Simulation summary

## CdAl2Te4 [I-4], at 4 GPa
r2SCAN results
electron effective mass: 0.28 electron masses

## ordered Al0.75In0.25N [I4/mmm], +1.2% uniaxial strain along [001]
PBEsol results
energy relative to the unstrained cell: 1.272 meV/atom
uniaxial stress, positive in tension: 3.613 GPa

## ThFe2 [Fd-3m]
AM05 results
density of states within about 0.2 eV of the Fermi level: 1.360 states/eV per atom
spin polarisation near the Fermi level: -53.81 %
largest spin moment on one atom: 1.650 μB

## BaCaW2O8 [I-4]
HSE06@PBE results
calculated band gap: 6.00 eV

## PbSi4C5 [I-4]
PBEsol results
volume: 11.5 Å³ per atom

## face-centered cubic titanium
revPBE results
bulk modulus: 102 GPa
expt.: Ti (hexagonal, P63/mmc): bulk modulus 105 GPa

## SnSi5C6 [P3m1]
LDA results
remark: doubtful: it includes the strain energy of another functional's geometry
formation energy: -0.02 eV per atom

## AgCuAs2Te2 [Pmn21]
PBE results
volume: 27.6 Å³ per atom

## Hf2TiSiO8 [I-4m2], +2.4% shear strain between [110] and [001]
PBEsol results
calculated band gap: 3.75 eV

## ordered Mg0.5Zn0.5O [P3m1], at 10 GPa
r2SCAN results
lowest optical phonon at the zone centre (negative if imaginary): 131.6 cm⁻¹
mean electronic relative permittivity: 3.386
long-wavelength refractive index (mean over directions): 1.840

## IrAgCd4Al2 [R3m]
PBEsol results
volume: 19.3 Å³ per atom

## SnSiO4 [P2], +1.2% biaxial strain in the (100) plane
PBEsol results
longest distance from Si to its first shell of neighbours: 1.653 Å
strain normal to the (100) plane: -0.815 %

## SrAg4AsSb [R3m], -0.8% uniaxial strain along [0001]
PBEsol results
density of states within about 0.2 eV of the Fermi level: 0.149 states/eV per atom
energy relative to the unstrained cell: 0.326 meV/atom
uniaxial stress, positive in tension: -0.598 GPa

## L10 FeNi [P4/mmm], -2% biaxial strain in the (001) plane
r2SCAN results
magnetic moment: 1.68 μB per atom
expt.: unstrained Fe0.5Ni0.5 (alloy, Fm-3m): saturation moment per atom 1.69 μB (experimental value quoted from Swartzendruber et al.)

## ordered ZnS0.5Se0.5 [P-4m2], +1.6% biaxial strain in the (110) plane
PET-OMat-S+D3(BJ) (machine-learned potential) results
lowest optical phonon at the zone centre (negative if imaginary): 75.60 cm⁻¹

## ordered In1.5Ga0.5O3 [R3]
r2SCAN+rVV10 results
calculated band gap: 2.04 eV

## EuZnTe2 [R-3m]
MACE-MPA-0 (machine-learned potential) results
remark: without LO-TO splitting
highest zone-center phonon: 114 cm⁻¹

## lithium iron(II) phosphate (LiFePO4) [I-4]
PBEsol results
volume: 11.9 Å³ per atom
expt.: LiFePO4 (Pnma): volume 10.40 Å³/atom (293 K, diffraction)

## NbTa2C2Si [P-3m1]
MACE-MPA-0 (machine-learned potential) results
formation energy: -0.45 eV per atom

## CuNi3 [Pm-3m], at 6 GPa
PBEsol results
mean Fermi velocity: 2.718 10⁵ m/s
largest spin moment on one atom: 0.477 μB

## CoCu [Imma]
WC results
remark: doubtful: it includes the strain energy of another functional's geometry
energy relative to the R-3m order: 15.61 meV/atom

## Ba3SrNb2O9 [P63/mmc], +1.5% uniaxial strain along [1-100]
PBEsol results
hole mass (harmonic mean over directions): 2.304 m_e
energy relative to the unstrained cell: 1.254 meV/atom
uniaxial stress, positive in tension: 1.746 GPa

## FeNi3 [P4/mmm]
PBEsol results
density of states within about 0.2 eV of the Fermi level: 1.224 states/eV per atom
mean Fermi velocity: 2.677 10⁵ m/s
spin polarisation near the Fermi level: -66.73 %
largest spin moment on one atom: 2.543 μB
Drude plasma energy (mean over directions): 6.280 eV
Drude plasma energy (in the basal plane): 6.644 eV
expt.: FeNi3 (Pm-3m): ordered moment 2.97 μB (for Fe, neutron diffraction)

## WMo3 [Pmma]
TPSS results
density of states within about 0.2 eV of the Fermi level: 0.564 states/eV per atom

## PtCu5Al6 [Pmmm]
r2SCAN results
calculated band gap: 0.00 eV

## chalcopyrite AISe, -2% biaxial strain in the (001) plane
PBEsol results
lowest optical phonon at the zone centre (negative if imaginary): 24.99 cm⁻¹

## wurtzite cadmium monosulfide [P63mc], at 3 GPa
PBE results
volume: 24.8 Å³ per atom
expt.: CdS (P63mc) at ambient pressure: volume 25.12 Å³/atom (diffraction)

## Cd3Ga2SnO8 [Cm], -1.2% biaxial strain in the (001) plane
SevenNet-0 (machine-learned potential) results
volume: 13.3 Å³ per atom

## TiMo [Cmmm], +1.2% shear strain between [100] and [010]
rSCAN results
density of states within about 0.2 eV of the Fermi level: 1.105 states/eV per atom
mean Fermi velocity: 4.674 10⁵ m/s
energy relative to the unstrained cell: 0.344 meV/atom
shear stress: 0.591 GPa

## ordered Ga0.5Al1.5O3 [R3]
HSE06 results
calculated smallest direct gap: 6.790 eV
expt.: Ga0.5Al1.5O3 (alloy, R-3c): band gap 7.88 eV (film, XPS energy-loss onset)

## ScRuGe [P-62m], -2.4% biaxial strain in the (0001) plane
PBE results
remark: doubtful
density of states within about 0.2 eV of the Fermi level: 0.407 states/eV per atom

## Sc2S2Se [I-4m2]
LDA results
remark: doubtful: the gap is so narrow that the bands may be inverted
hole mass (harmonic mean over directions): 1.119 m_e